Calculated properties

Task: estimate the r²SCAN result for zinc at the copper position in chalcopyrite CuBS2 (1-in-10 replacement).
Answer: lattice parameter a 5.002 Å, lattice parameter c 9.034 Å, avg. dopant–NN distance (4 neighbors) 2.309 Å and per-atom volume change ΔV/V_0 0.495 %

Task: estimate the r²SCAN result for Mg3Pd (space group P63/mmc).
Answer: lattice parameter a 4.634 Å, lattice parameter c 8.342 Å, ρ_calc 3.839 g/cm³, nearest-neighbor distance averaged over all atoms 2.698 Å and min. internuclear distance 2.676 Å

Task: estimate the r²SCAN result for B5N4P (space group Imm2).
Answer: lattice parameter a 2.691 Å, b 13.60 Å and lattice parameter c 3.803 Å

Task: estimate the r²SCAN result for gallium at the aluminum position (site 1 of 2) in CuAl3 (space group I4/mmm) (1-in-24 replacement).
Answer: lattice parameter a 3.892 Å, lattice parameter c 7.773 Å, avg. dopant–NN distance (12 neighbors) 2.766 Å and per-atom volume change ΔV/V_0 0.020 %

Q: What does r²SCAN give for La2ScIr4Sb3 (space group C222)?
A: The lattice parameter a is 6.139 Å, the b is 18.42 Å and the lattice parameter c is 11.42 Å.

Task: estimate the r²SCAN result for gallium at the tin position in thoreaulite (Ta2SnO6) (1-in-4 replacement).
Answer: lattice parameter a 17.20 Å, b 4.867 Å, lattice parameter c 5.547 Å, avg. dopant–NN distance (4 neighbors) 2.048 Å and per-atom volume change ΔV/V_0 -0.591 %

Task: estimate the r²SCAN result for Ag6SnSb (space group P4/mmm).
Answer: lattice parameter a 4.240 Å and lattice parameter c 8.507 Å

Q: What does r²SCAN give for phosphorus at the mercury position in stannite-type Cu2HgGeS4 (1-in-4 replacement)?
A: The lattice parameter a is 5.551 Å, the lattice parameter c is 10.34 Å, the avg. dopant–NN distance (4 neighbors) is 2.590 Å and the per-atom volume change ΔV/V_0 is 0.073 %.

Task: estimate the r²SCAN result for Mg substituting for Ti in TiCoSi (space group P-62m) (11.1% Mg).
Answer: lattice parameter a 5.986 Å, lattice parameter c 3.710 Å, avg. dopant–NN distance (15 neighbors) 2.823 Å and per-atom volume change ΔV/V_0 0.549 %

Task: estimate the r²SCAN result for F substituting for O (next to 1 Fe and 1 Mn) in Sr3MnFeO7 (space group I4mm) (1 in 28).
Answer: lattice parameter a 3.827 Å, lattice parameter c 20.15 Å, avg. dopant–NN distance (2 neighbors) 2.097 Å and per-atom volume change ΔV/V_0 1.009 %

Task: estimate the HSE06 result for high-pressure clinoenstatite (MgSiO3) (space group C2/c).
Answer: lattice parameter a 9.427 Å, b 8.853 Å and lattice parameter c 5.010 Å

Q: What does r²SCAN give for VPt3 (space group Pm-3m)?
A: The lattice parameter a is 3.901 Å.
When it is measured, a = 3.87 Å (diffraction).

Task: estimate the rVV10 result for Mg substituting for Bi (next to 3 S and 3 Te) in Bi3Sb3S4Te5 (space group P1) (1 in 6).
Answer: lattice parameter a 4.219 Å, b 10.13 Å, lattice parameter c 11.23 Å, avg. dopant–NN distance (6 neighbors) 2.948 Å and per-atom volume change ΔV/V_0 -1.996 %

Task: estimate the r²SCAN result for gallium at the silicon position in epsilon-FeSi-type NiSi (doped with 6.25% gallium).
Answer: lattice parameter a 4.471 Å, avg. dopant–NN distance (7 neighbors) 2.461 Å and per-atom volume change ΔV/V_0 0.386 %

Q: What does r²SCAN give for strontium at the vanadium position in tetragonal LaVO4 (space group I41/amd) (1-in-6 replacement)?
A: The lattice parameter a is 7.501 Å, the lattice parameter c is 6.670 Å, the avg. dopant–NN distance (4 neighbors) is 2.358 Å and the per-atom volume change ΔV/V_0 is 2.605 %.

Q: What does r²SCAN give for La2Pd3AuAs4 (space group P-4m2)?
A: The lattice parameter a is 4.513 Å and the lattice parameter c is 9.905 Å.

Q: What does HSE06 give for ZnSiO3 (space group R3m)?
A: The lattice parameter a is 3.130 Å and the lattice parameter c is 16.62 Å.

Q: What does r²SCAN give for MgSc2MoO6 (space group R3)?
A: The lattice parameter a is 5.260 Å and the lattice parameter c is 14.09 Å.

Q: What does r²SCAN give for BaTlAs (space group P3m1)?
A: The lattice parameter a is 4.636 Å and the lattice parameter c is 5.444 Å.

Task: estimate the r²SCAN result for As substituting for Se (next to 1 Y) in Ba2YInSe5 (space group P21) (1 in 20).
Answer: lattice parameter a 4.268 Å, b 13.58 Å, lattice parameter c 9.652 Å and per-atom volume change ΔV/V_0 -0.338 %

Q: What does r²SCAN give for copper at the zinc position in CdZnSeTe (space group Cc) (1-in-8 replacement)?
A: The lattice parameter a is 8.631 Å, the b is 8.661 Å, the lattice parameter c is 7.407 Å, the avg. dopant–NN distance (4 neighbors) is 2.498 Å and the per-atom volume change ΔV/V_0 is -0.764 %.

Task: estimate the HSE06 result for CsGeTaS5 (space group P-1).
Answer: lattice parameter a 7.071 Å, b 7.940 Å, lattice parameter c 9.555 Å, ρ_calc 3.922 g/cm³, nearest-neighbor distance averaged over all atoms 2.417 Å and min. internuclear distance 2.189 Å
Measurements on CsGeTaS5 (P-1) find a = 7.012, b = 7.202, c = 9.267 Å (cell quoted from ICSD entry 417875, on the paper's own axes) and a density of 4.363 g/cm³ (triclinic, calculated from X-ray cell).

Q: What does r²SCAN give for brannerite-type ZnV2O6 (space group C2/m)?
A: The lattice parameter a is 9.261 Å, the b is 3.495 Å, the ρ_calc is 4.431 g/cm³, the nearest-neighbor distance averaged over all atoms is 1.746 Å, the conventional-cell β is 112.0 deg and the average nearest-neighbor distance around V (CN = 4) is 1.761 Å.
In the lab, it shows a = 9.265, b = 3.524, c = 6.589 Å (monoclinic ambient phase, 300 K, powder XRD, on the paper's own axes). In the lab, ZnV2O6 (C2) shows a density of 4.38 g/cm³ (single crystal, X-ray density).

Q: What does r²SCAN give for LaO (space group I-43m)?
A: The lattice parameter a is 7.475 Å, the ρ_calc is 4.926 g/cm³, the nearest-neighbor distance averaged over all atoms is 2.353 Å and the min. internuclear distance is 2.353 Å.

Task: estimate the r²SCAN result for Fe3Pt (space group P63/mmc).
Answer: lattice parameter a 5.223 Å, lattice parameter c 8.884 Å, ρ_calc 11.48 g/cm³, nearest-neighbor distance averaged over all atoms 2.608 Å and min. internuclear distance 2.602 Å

Q: What does HSE06 give for AgZn2AlSe4 (space group I-42m)?
A: The lattice parameter a is 5.839 Å, the lattice parameter c is 11.24 Å, the ρ_calc is 5.037 g/cm³, the nearest-neighbor distance averaged over all atoms is 2.449 Å and the min. internuclear distance is 2.397 Å.

Q: What does GGA-PBEsol give for Bi2Si3O9 (space group P63/m)?
A: The lattice parameter a is 6.804 Å and the lattice parameter c is 9.594 Å.

Q: What does r²SCAN give for YZr3Cu2 (space group P4mm)?
A: The lattice parameter a is 3.268 Å, the lattice parameter c is 11.49 Å, the ρ_calc is 6.628 g/cm³, the nearest-neighbor distance averaged over all atoms is 2.870 Å and the average nearest-neighbor distance around Y (CN = 13) is 3.265 Å.

Task: estimate the r²SCAN result for vanadium at the cadmium position (next to 4 Te) in Cd3Hg2Se2Te3 (space group Cm) (1-in-9 replacement).
Answer: lattice parameter a 14.95 Å, b 4.519 Å, lattice parameter c 11.09 Å, avg. dopant–NN distance (4 neighbors) 2.705 Å and per-atom volume change ΔV/V_0 -0.598 %

Task: estimate the r²SCAN result for TiRh3 (space group Pm-3m).
Answer: lattice parameter a 3.820 Å, ρ_calc 10.62 g/cm³, nearest-neighbor distance averaged over all atoms 2.701 Å and min. internuclear distance 2.701 Å
Measurements on TiRh3 (Pm-3m) find a = 3.821 Å (AuCu3 type) and a density of 10.51 g/cm³.

Q: What does r²SCAN give for MgV2O2F6 (space group C2)?
A: The lattice parameter a is 13.35 Å, the b is 4.587 Å and the lattice parameter c is 4.721 Å.

Q: What does r²SCAN give for rhombohedral Sb (space group R-3m)?
A: The lattice parameter a is 4.340 Å and the lattice parameter c is 11.61 Å.
Experiment gives it a = 4.307, c = 11.273 Å (rhombohedral, hexagonal axes).